DFT results

monoclinic AgBi₃O₆ (silver bismuth oxide) [P2/m] by r²SCAN → cell volume per atom 15.3 Å³/atom
monoclinic Ra₂YBiO₆ (radium yttrium bismuth oxide) [C2/m] by PET-MAD-S 1.6 (machine-learned potential) → cell volume per atom 16.6 Å³/atom
LaCoSi3 [Fmm2] by r²SCAN+rVV10 → cell volume per atom 16.6 Å³/atom
AgCoZnGa [F-43m] by MS-PBEl → cell volume per atom 14.1 Å³/atom
D03 Fe₃Ge by MACE-MPA-0 (machine-learned potential) → cell volume per atom 12.0 Å³/atom; vs observed: Fe3Ge (P63/mmc): volume 12.21 Å³/atom (diffraction)
TlBiSe2 [R3m] by r²SCAN → cell volume per atom 30.5 Å³/atom
rhombohedral BaAg₂Zn intermetallic [R-3m] by MACE-MPA-0 (machine-learned potential) → cell volume per atom 27.2 Å³/atom
TaIrRhAl [R3m] by HISS → cell volume per atom 14.8 Å³/atom
trigonal NaRhSe₂ (sodium rhodium selenide) [P-3m1] by r²SCAN → cell volume per atom 20.4 Å³/atom
cubic MnRh intermetallic [Pm-3m] by r²SCAN → cell volume per atom 13.8 Å³/atom; vs observed: volume 14.20 Å³/atom (diffraction)
trigonal Cr₂MoVN₄ (chromium molybdenum vanadium nitride) [P3m1] by MACE-MPA-0 (machine-learned potential) → cell volume per atom 9.0 Å³/atom
trigonal InAl₂N₃ (indium aluminum nitride) [P3m1], at 1.5 GPa by BLYP → cell volume per atom 12.7 Å³/atom
AlBN2 [Cm], +1% biaxial strain in the (100) plane by rev-vdW-DF2 → cell volume per atom 9.2 Å³/atom
LaCuAl2Ga [Fmm2] by r²SCAN → cell volume per atom 19.3 Å³/atom
Cu4SiGeSe6 [Cm] by PET-OMat-S (machine-learned potential) → cell volume per atom 21.8 Å³/atom
cubic Ca₄Ni intermetallic [Pm-3m] by HISS → cell volume per atom 35.9 Å³/atom
hexagonal RbYS₂ (rubidium yttrium sulfide) [P6₃/mmc] by r²SCAN → cell volume per atom 27.4 Å³/atom; vs observed: RbYS2 (R-3m): volume 26.95 Å³/atom (302 K, diffraction)
trigonal Bi₄As₂Se₃ [P-3m1] by r²SCAN+D3(BJ) → cell volume per atom 27.9 Å³/atom
orthorhombic MgZn₄SeTe₄ [Imm2] by r²SCAN → cell volume per atom 28.3 Å³/atom
tetragonal Sn₃Ge₅ (tin germanide) [P-4m2] by PET-MAD-S 1.6 (machine-learned potential) → cell volume per atom 27.5 Å³/atom
VMoN2 [Amm2] by r²SCAN+D3(BJ)+SOC → cell volume per atom 9.2 Å³/atom
tetragonal SrGaN (strontium gallium nitride) [P4/nmm], [100] axis strained uniaxially by -3% by rev-vdW-DF2 → cell volume per atom 18.4 Å³/atom
orthorhombic CrNb₂CN₂ [Immm] by r²SCAN+rVV10 → cell volume per atom 10.3 Å³/atom
rhombohedral PdPtH₆ (palladium platinum hydride) [R-3], +0.8% (10-10) biaxial strain by TM → cell volume per atom 7.9 Å³/atom
Ti6Ga2BC [C2/m] by HSE06 → cell volume per atom 14.3 Å³/atom
MoWGe4 [Cmmm], at 3 GPa by SCAN+rVV10 → cell volume per atom 14.5 Å³/atom
tetragonal AuCuIn₂Te₄ (gold copper indium telluride) [I-42m] by PET-OMat-S (machine-learned potential) → cell volume per atom 32.8 Å³/atom
tetragonal WSi (tungsten silicide) [P4/nmm] by WC → cell volume per atom 14.0 Å³/atom
tetragonal NbTa₄ intermetallic [I4/mmm] by r²SCAN+SOC → cell volume per atom 18.0 Å³/atom
B2 cobalt aluminide, +1% (111) biaxial strain by MACE-MPA-0 (machine-learned potential) → cell volume per atom 11.8 Å³/atom
tetragonal SrRh₂B₂N [I4/mmm] by TM → cell volume per atom 12.5 Å³/atom
YScCSe [P-3m1] by r²SCAN → cell volume per atom 18.3 Å³/atom